Within DFT-LDA, SrMnP (space group P4/nmm) (at 1.5 GPa) is found to have a magnetization M of 0.45 Bohr magnetons per atom.
AgCa2S4Sc (space group P2/m, no. 10) (-1.2% uniaxial strain along [100]) was studied in DFT (PBEsol), where its theoretical VBM–CBM gap equals 0.36 eV.
Within PET-OMat-S (machine-learned potential), Hf2Mn3Co (space group R-3m) is found to have a wavenumber of the lowest-lying optical phonon at the Brillouin zone centre (negative if imaginary) of 116.9 cm⁻¹.
ordered Cs0.5Rb0.5Ag3Te2 (space group C2/m, no. 12) (-0.8% uniaxial strain along [001]) was studied in DFT (PBEsol), where its CBM effective mass equals 0.65 m_e.
Measurements on O2Ti (anatase, I41/amd) find a smallest direct gap of 3.5 eV. O2Ti (space group P3121, no. 152) was studied in AM05+U, where its theoretical minimum vertical band gap equals 3.701 eV.
Within rVV10, C4H12F4O2Se2Sn2 (space group P-1, no. 2) (remark: without LO-TO splitting) is found to have a highest-frequency Γ mode without LO–TO splitting of 3081 cm⁻¹.
Within HISS, C5H5BrClN (space group Pca21) (at 1 GPa) is found to have a CBM effective mass of 2.51 m_e.
Cl6InNa3 (space group R3, no. 146) (at 4 GPa) was studied in PET-OMat-S (machine-learned potential), where its V/N equals 22.9 Å³ per atom.
ordered KGaI0.5Br2.5 (space group P1, no. 1) was studied in GW (G0W0@HSE06), where its theoretical minimum vertical band gap equals 2.695 eV.
BeCuGaSe3 (space group P1, no. 1) (Cm order with 71% unlike pairs) was studied in r2SCAN meta-GGA, where its theoretical VBM–CBM gap equals 1.02 eV.
Experimentally, unstrained La2O2S (P-3m1) has a volume of 19.70 Å³/atom (diffraction). Within optB86b-vdW, hexagonal La2O2S (+4.5% biaxial strain in the (0001) plane) is found to have a V/N of 20.5 Å³ per atom.
Experimentally, unstrained CuInS2 (I-42d) has a volume of 21.22 Å³/atom (diffraction). CuAu-ordered CuInS2 (+0.5% uniaxial strain along [110]) was studied in HSE06 hybrid DFT, where its V/N equals 21.5 Å³ per atom.
orthorhombic GeS (space group Pnma) was studied in HLE16 (remark: doubtful), where its CBM effective mass equals 0.41 m_e.
Within DFT (PBEsol), Cd2Ge2O7Zn (space group P-421m, no. 113) is found to have an E_f of -1.40 eV atom⁻¹.
AlMnPtTi (space group F-43m, no. 216) was studied in r2SCAN meta-GGA, where its V/N equals 13.6 Å³ per atom.
Within r2SCAN meta-GGA, AuInPdZr (space group F-43m, no. 216) (-1% biaxial strain in the (111) plane) is found to have a V/N of 18.4 Å³ per atom.